Computed values

Compound & Space group & System & Functional & Remark & Result & observed \\
\hline
MgCu2-type lanthanum dialuminide & - & - & optB88-vdW & - & C33 137 GPa; C44 38.9 GPa; C66 38.9 GPa & - \\
K4Nb2S11 & Pca21 & - & r2SCAN & - & lattice constant a 13.284 Å; unit-cell parameter b 7.484 Å; unit cell dimension c 18.089 Å & a = 13.107, b = 7.471, c = 17.966 Å (293 K, diffraction, on the paper's own axes) \\
orthorhombic perovskite NaOsO3 & - & - & PBE & - & lattice constant a 5.420 Å; unit-cell parameter b 7.629 Å; unit cell dimension c 5.373 Å & a = 5.338, b = 5.383, c = 7.582 Å (orthorhombic perovskite, single crystal, Pbnm setting, single-crystal XRD, on the paper's own axes) \\
Pt2Al3 & P-3m1 & - & PBE+D3 & - & heat of formation -1.0 eV per atom & formation enthalpy = -475 kJ/mol (quoted from the de Boer and Pretorius compilations) \\
HgCl (mercurous chloride) & I4/mmm & - & HSE06+D3 & the highest of several in any direction & Γ-point LO phonon wavenumber 289 cm^-1 & - \\
ScCu2 & I4/mmm & - & LDA & - & lattice constant a 3.212 Å; unit cell dimension c 8.117 Å & - \\
NdAlO3 & R-3c & - & r2SCAN & - & optical permittivity ε_opt 4.23 & - \\
hexagonal PtSn & - & - & MACE-MPA-0 (a learned potential that was trained on PBE), at its own relaxed structure and not DFT's & - & heat of formation -0.6 eV per atom & formation enthalpy = -117 kJ/mol (NiAs type, 298 K) \\
antifluorite beryllium carbide & - & - & HSEsol & - & heat of formation -0.3 eV per atom & formation enthalpy = -117.2 kJ/mol (298 K) \\
CsCl-type thallium chloride & - & - & HSE06+D3 & D3 may have made this false & mean atomic volume 27 Å3/atom & volume = 29.68 Å³/atom (diffraction) \\
Gd5Si3 & P63/mcm & - & r2SCANh & - & lattice constant a 8.622 Å; unit cell dimension c 6.371 Å & a = 8.51 Å \\
Rb2In2(Te4O10)(TeO3)2 & P-1 & on the r2SCAN structure & LC-ωPBE & - & calculated energy band gap 9.5 eV & - \\
rock-salt HfN & Fm-3m & - & BEEF-vdW & - & incompressibility 269 GPa & bulk modulus = 260 GPa \\
BaZnF4 (barium zinc fluoride) & Cmc21 & - & r2SCAN0 & - & isotropic shear modulus 29.2 GPa; isotropic Young's modulus 76.2 GPa; isotropic transverse contraction ratio 0.303; C11 145 GPa; C12 45.1 GPa; C13 70.5 GPa & - \\
witherite (barium carbonate) & - & - & rev-vdW-DF2 & - & mean atomic volume 15 Å3/atom & volume = 15.22 Å³/atom (diffraction) \\
hexagonal P4O10 & R3c & - & PBEsol & it relaxed far from the starting structure & lattice constant a 11.280 Å; unit cell dimension c 13.814 Å & a = 10.31, c = 13.3 Å (metastable rhombohedral, hexagonal axes) \\
CsNbB2O6 & Pmn21 & - & SCAN & - & heat of formation -2.7 eV per atom & - \\
geikielite (magnesium titanate) & R-3 & - & HSE06+D3 & the highest polar mode's & TO phonon frequency at Γ 742 cm^-1 & - \\
rock-salt MgS & Fm-3m & on the r2SCAN structure & r2SCAN with independent particles and HSE06's gap, at long wavelengths & - & refractive index 2.25; linear birefringence 0.000 & refractive index = 2.271 (B1, at 589 nm) \\
huntite-type gadolinium iron borate & - & - & optB86b-vdW & - & calculated minimum direct band gap 1.04 eV & - \\
Ba4Ru3O10 & Cmce & - & r2SCAN & - & lattice constant a 5.781 Å; unit-cell parameter b 13.274 Å; unit cell dimension c 13.101 Å & a = 5.782, b = 13.279, c = 13.088 Å (300 K, neutron powder diffraction, on the paper's own axes) \\
aragonite CaCO3 & Pnma & - & r2SCAN0 & - & calculated energy band gap 7.5 eV & - \\
RuO2 (ruthenium dioxide) & Pa-3 & - & PBE+D3 & - & heat of formation -1.0 eV per atom & RuO2 (P42/mnm): formation enthalpy = -1.054 eV/atom \\
monoclinic tungsten trioxide & P21/c & - & r2SCANh & - & heat of formation -2.3 eV per atom & formation enthalpy = -2.18 eV/atom (yellow, 298 K) \\
LuFe2O4 & R-3m & - & vdW-DF3-opt2 & in its own antiferromagnetic order & net magnetic moment μ 0.0 μB per atom & saturation moment per atom = 0.4143 μB (charge-ordered layered rhombohedral-derived, magnetisation) \\
TaPt3 & P21/m & - & rev-vdW-DF2 & - & mean atomic volume 16 Å3/atom & volume = 15.35 Å³/atom (diffraction) \\
CaMg2 & P63/mmc & - & r2SCAN0 & - & heat of formation -0.1 eV per atom & formation enthalpy = -0.136 eV per atom (by acid solution calorimetry) \\
PbCl2-type thorium disulfide & - & - & OFR2 & - & heat of formation -2.2 eV per atom & formation enthalpy = -627 kJ/mol, or -2.17 eV/atom (orthorhombic) \\
TlTiO(PO4) (thallium titanyl phosphate) & Pna21 & - & LDA & - & mean atomic volume 13 Å3/atom & volume = 13.72 Å³/atom (293 K, diffraction) \\
CrB-type ZrPd & - & - & revPBE+D3 & - & heat of formation -0.6 eV per atom & ZrPd (Cm): formation enthalpy = -122.6 kJ/mol (high-temperature mixing calorimetry at 1400 K) \\
Ta4AlC3 & P63/mmc & - & vdW-DF3-opt2 & without LO-TO splitting & highest-frequency Γ mode without LO–TO splitting 715 cm^-1 & highest zone-centre phonon = 685 cm⁻¹ (α, highest Raman-active mode, E1g, Raman spectroscopy) \\
Rh2S3 & Pbcn & - & LDA & - & mean atomic volume 15 Å3/atom & volume = 15.54 Å³/atom (diffraction) \\